DFT results

Cs2HgCl4 (I4/mmm)
functional: HSE06 hybrid DFT
volume: 36.0 Å³ per atom
experimental value: Cs2HgCl4 (Pnma): volume 35.76 Å³/atom (295 K, diffraction)

AgAuBr3Cl (Cc)
functional: r²SCAN+rVV10
volume: 26.7 Å³ per atom

LiScPdIn (F-43m)
functional: DFT (PBE)
volume: 17.8 Å³ per atom

NiSnAs2O6 (R3)
functional: r²SCAN+rVV10
volume: 13.8 Å³ per atom

cubic CaZrF6
functional: r²SCAN0
volume: 19.2 Å³ per atom

LiCr2O4 (P2/m)
functional: r²SCAN+U
volume: 8.9 Å³ per atom

Ta5Ga3 (I4/mcm)
functional: r2SCAN meta-GGA
volume: 16.6 Å³ per atom

Hf5Re4Cu (P4/nmm)
functional: r2SCAN meta-GGA
volume: 17.3 Å³ per atom

NaB3C (P4/mbm)
functional: r2SCAN meta-GGA
volume: 9.2 Å³ per atom

Mn2TaAs2F3 (Amm2)
functional: r²SCAN+rVV10
volume: 17.8 Å³ per atom

NaZnPO4 (Cmcm)
functional: r2SCAN meta-GGA
volume: 11.6 Å³ per atom
experimental value: NaZnPO4 (P21/c): volume 12.75 Å³/atom (diffraction)

CsScSn2S6 (C2/m)
functional: DFT (PBE)
volume: 31.6 Å³ per atom

Ta5Ir2B12 (Immm), no spin
functional: DFT (PBE)
volume: 9.4 Å³ per atom

Al3BP4O16 (I-4)
functional: r2SCAN meta-GGA
volume: 13.7 Å³ per atom

NaHS (R3m)
functional: r2SCAN meta-GGA
volume: 16.9 Å³ per atom

BaCuScSe3 (Cmcm)
functional: DFT (PBE)
volume: 24.4 Å³ per atom

Ba4NI3Cl2 (P1)
functional: r²SCAN+rVV10
volume: 38.2 Å³ per atom

LuAlO3 (Pnma)
functional: r2SCAN meta-GGA
volume: 9.9 Å³ per atom

CsAgBr2 (Cmcm)
functional: HSEsol
volume: 32.9 Å³ per atom
experimental value: volume 33.86 Å³/atom (diffraction)

vacancy-ordered double perovskite Cs2SnCl6
functional: r²SCAN+rVV10
volume: 30.2 Å³ per atom
experimental value: volume 30.97 Å³/atom (diffraction)

Rb2BrF (R-3m)
functional: r²SCAN+rVV10
volume: 29.6 Å³ per atom

CoSnAs2O6 (I-42d)
functional: r²SCAN+U
volume: 15.4 Å³ per atom

FeNiP (Pnma)
functional: r2SCAN meta-GGA
volume: 10.9 Å³ per atom

Cs4Tc6S13 (C2/c)
functional: r²SCAN+rVV10
volume: 24.8 Å³ per atom